Calculated properties

formula; space group; lab value; functional; remark; result
TlAgMg24Cd6O32(011) surface; Cm, No. 8; -; r²SCAN; may be polar; γ_surf 1.7 J/m^2
Ir6Sn5B2; P-62m; volume 16.18 Å³/atom (diffraction); r²SCAN; -; average volume per atom 17 Å^3/atom
GeMo2O5; C2/c, No. 15; -; r2SCAN+U; -; net magnetic moment μ 0.0 μ_B/atom
RbLa4InTe4; C2/m, No. 12; -; r2SCAN+rVV10; -; "shear elastic modulus 21 GPa; E-modulus 53 GPa"